HSE06 gives Ag2 Pt3 Ti1 (Cmmm, No. 65) a lowest optical phonon at the zone centre (negative if imaginary) of 77.83 cm⁻¹.
HSE06 gives Cd1 Hg1 Se4 Zn2 (I-42m, No. 121) a volume of 26.1 Å³/atom.
HSE06+D3 predicts that Kr (R-3m, No. 166) (remark: doubtful: two programs disagree under rev-vdW-DF2) has a mean distance to the nearest neighbour of 4.285 Å, a lattice constant c of 31.50 Å and a shortest distance from Kr to another atom of 4.284 Å.
Experimentally, Ag1 Cu1 Se1 (Pmmn) has a volume of 17.57 Å³/atom (diffraction). SevenNet-l3i5 (machine-learned potential) gives Ag1 Cu1 Se1 (P6_3/mmc, No. 194) a volume of 18.4 Å³/atom.
Measurements on unstrained Au1 In2 (Fm-3m) find a band gap of 0 eV (a metal, no gap). PBEsol gives Au1 In2 (Pnma, No. 62) (-2% equibiaxial strain in (001)) a calculated band gap of 0.00 eV.
rSCAN gives Lu2Os2O7 pyrochlore (remark: doubtful: the run may have ended in a false, metastable or unconverged electronic or spin state) a density of states within about 0.4 eV of the Fermi level of 0.676 states/eV per atom, a spin polarisation near the Fermi level of 10.49 % and a largest spin moment on one atom of 0.145 μB.
r²SCAN gives A15 V3Au (+0.5% uniaxial deformation along [001]) a density of 10.19 g/cm³, a mean distance to the nearest neighbour of 2.491 Å, a shortest distance from Au to its first shell of neighbours of 2.707 Å, a longest distance from Au to its first shell of neighbours of 2.717 Å and a mean transverse strain of -0.114 %.
HSE06 gives Ag1 Al1 S2 (P3m1, No. 156) (+1% uniaxial deformation along [11-20]) a mean transverse strain of -0.251 %.